Calculated properties

A (100) film of Ti2SiGe (about 7 Å thick (on the ordered crystal's own axes), with Nb for the outermost Ti) was studied in GGA-PBEsol, where its calculated VBM–CBM gap equals 0.0 eV.
the NbVN2 (11-20) surface [P-6m2] (film thickness 4.3 Å) was studied in GGA-PBE, where its nearest-neighbor distance averaged over all atoms equals 2.008 Å, its film thickness t from the outermost nuclear positions equals 2.828 Å and its minimum interatomic distance equals 1.929 Å.
Within DFT-LDA, the TiNiSi2 (100) surface [Pmn2_1] (film thickness 9.5 Å) is found to have a surface formation energy of 1.8 J m-2.
Within GGA-PBEsol, the (11-20) surface of In2BPSb2 [P3m1] (8.4 Å film) is found to have an EA of 4.3 eV.
Within GGA-PBEsol, the TaVC2 (10-10) surface [R-3m] (film thickness 3.5 Å) is found to have a nearest-neighbor distance averaged over all atoms of 2.027 Å, a film thickness t from the outermost nuclear positions of 2.193 Å and a minimum interatomic distance of 1.978 Å.
Within GGA-PBEsol, the Ga(Si) defect in MoGeSi [I4mm] (sublattice concentration 1/9) is found to have an a of 3.245 Å, a c-axis length of 8.047 Å, a ⟨d⟩ from the doped site to its 10 NNs of 2.682 Å and a change in average atomic volume of 0.636 %.
Within revPBE, a slab model of the (11-20) surface of NiAs (approx. thickness 7 Å, Co instead of the outermost Ni) is found to have an electron work function of 4.8 eV.
Within PBEsol+D3, Sb2Se2Te [R-3m] (remark: doubtful: the gap is so narrow that the bands may be crossed or inverted) is found to have a calculated VBM–CBM gap of 0.1 eV.
HfTa3Se3O5 [Pmm2] was studied in GGA-PBEsol (remark: doubtful: the cell and its end members may not have kept one structure), where its E_mix (ref. HfTa3O8 and HfTa3Se8, both Pmmm) equals 95.72 meV atom⁻¹.
The neutral V(As) defect (site 2 of 2) in In2PAs [R3m] (supercell of 32 atoms) was studied in GGA-PBEsol, where its average outward breathing displacement of the defect's nearest neighbours equals -0.216 Å and its maximum change in position of a host atom equals 0.599 Å.
The Si(Sb) defect (next to 3 Ge and 1 Hg) in HgGeSb2 [R3m] (sublattice concentration 1/14) was studied in DFT-LDA, where its DOS within ~0.4 eV of E_F equals 0.332 states/eV per atom.
In experiments on Al2O3 (phase not stated), the mean surface energy is 0.905 J/m² (face). Within GGA-PBE, the theta-Al2O3 (100) surface (film thickness 5.7 Å) (remark: doubtful: it includes the strain energy of another functional's geometry) is found to have a surface formation energy of 0.5 J m-2.
CdAgPO4 [Cmcm] was studied in RPBE (remark: doubtful: it includes the strain energy of another functional's geometry), where its E_f equals -1.3 eV atom⁻¹.
Within GGA-PBE, the Bi3SbS3Te3 (010) surface [Cm] (film thickness 6.3 Å) (remark: doubtful: it includes the strain energy of another functional's geometry) is found to have a surface formation energy of 0.3 J m-2.
CsRbTeBr6 [F-43m] was studied in GGA-PBE, where its D_calc equals 3.891 g cm⁻³, its nearest-neighbor distance averaged over all atoms equals 3.011 Å, its a equals 11.21 Å, its mean interatomic distance between rubidium and its 12 nearest neighbouring atoms equals 3.964 Å and its mean interatomic distance between cesium and its 12 nearest neighbouring atoms equals 3.964 Å.
Li2ZrSiO5 [P4/nmm] was studied in rigid-ion Morse (force field), where its compression modulus equals 176 GPa.
Measurements on bulk GeP (C2/m) find a band gap of 0.9 eV. Within PBE+D3, a two-dimensional structure of GeP [C2/m] (1-layer slab) is found to have a calculated VBM–CBM gap of 1.7 eV.
RuNiSi2 [P2_1] was studied in GGA-PBE, where its lowest optical phonon frequency at Γ (imaginary shown as negative) equals 133.6 1/cm.
A sheet of VCrP2Se8 [C2] (2 layers) was studied in HSE, where its maximum site-projected spin moment equals 3.231 μB.
When Ta2O5 (phase not stated) is measured, the formation enthalpy is -489 kcal/mol, or -3.029 eV/atom (298 K). Within DFT-LDA, Ta2O5 [Pmmn] (remark: doubtful: it includes the strain energy of another functional's geometry) is found to have an E_f of -3.2 eV atom⁻¹.
Within GGA-PBE, the neutral V(Si) defect (site 2 of 4) in Sn2Si4C3Ge3 [P3m1] (supercell of 36 atoms) is found to have a DOS within ~0.4 eV of E_F of 0.179 states/eV per atom.
Within GGA-PBE, Ge7C [P-43m] is found to have a DOS within ~0.4 eV of E_F of 0.131 states/eV per atom, a polycrystalline shear modulus in the Voigt-Reuss-Hill approximation of 48.76 GPa, a polycrystalline Young's modulus (Hill) of 119.8 GPa, a highest Γ-point phonon frequency of the simulation cell of 481.4 1/cm, an alloy formation energy referenced to the Fd-3m phases of carbon and germanium of 304.0 meV atom⁻¹ and a ν_VRH of 0.228.
IrRh2Sn [I4/mmm] was studied in PET-MAD-S 1.6 (machine-learned potential) (remark: without LO-TO splitting), where its ω_max(Γ) equals 222 1/cm.
the TiW4 (001) surface [C2/m] (film thickness 8.2 Å) was studied in GGA-PBE, where its electron work function equals 4.1 eV.
As measured, Fe2O3 (α, R-3c) has an ordered moment of 4.9 μB (for Fe). Within GGA-PBE, Fe2O3 [R-3c] is found to have a DOS within ~0.4 eV of E_F of 0.705 states/eV per atom, a spin polarization near the Fermi level of -84.41 % and a maximum site-projected spin moment of 0.928 μB.
Within DFT-LDA, the C(N) defect (next to 6 Zr) in HfZr2N3 [P-3m1] (with 16.7% carbon) is found to have a DOS within ~0.4 eV of E_F of 0.291 states/eV per atom.
Within RPBE, the (110) surface of Ru2ZnSi [P4/mmm] (8.2 Å film) is found to have an electron work function of 4.6 eV.
the La3YO6 (11-20) surface [P3m1] (film thickness 7.7 Å) was studied in GGA-PBEsol, where its VBM depth below vacuum equals 4.1 eV.
Within GGA-PBEsol, HgZnSeTe [P3m1] is found to have a lowest optical phonon frequency at Γ (imaginary shown as negative) of 24.34 1/cm.
Within r²SCAN, the neutral V(P) defect in CaCuP [P6_3/mmc] (pure-element reservoirs, 24-atom supercell) is found to have a ΔE_f of 4.2 eV.
Within GGA-PBEsol, the (11-20) surface of MgScGaO4 [R3m] (4.9 Å film) is found to have a surface formation energy of 1.3 J m-2.
Zr2CN [R-3m] was studied in GGA-PBE, where its DOS within ~0.2 eV of E_F equals 0.246 states/eV per atom and its mean Fermi velocity ⟨v_F⟩ equals 8.299 10⁵ m/s.